First-principles data

BiRb6As in P4/mmm, at 1.5 GPa by r²SCAN+D4+SOC → calculated VBM–CBM gap 0.5 eV
AlGa2In3N6 in Cm, at 12 GPa by rev-vdW-DF2 → calculated VBM–CBM gap 0.8 eV
ordered AgCl0.6Br0.4 in Immm by GGA-PBEsol → calculated VBM–CBM gap 0.6 eV
pentlandite Co9S8, -1% uniaxial strain along [001] by GGA-PBEsol → calculated VBM–CBM gap 0.0 eV; vs measured: unstrained Co9S8 (Fm-3m): band gap 0 eV (metallic, no gap)
Al2SiO5 in C2/c by HSE06@PBE → calculated VBM–CBM gap 7.9 eV; vs measured: Al2SiO5 (Pnma): band gap 9.1 eV (single crystal, XPS valence edge plus core-level electron energy loss onset)
Ga2SiO5 in Pnnm, +0.5% biaxial strain in the (010) plane by HSE06@PBE → calculated VBM–CBM gap 4.9 eV
ordered MoS1.5Te0.5 in Pmn21 by HSE06@PBE → calculated VBM–CBM gap 1.0 eV
wurtzite InP by WC → calculated VBM–CBM gap 0.4 eV; vs measured: InP (P63mc): band gap 1.42 eV (nanostructure, 300 K, photoluminescence)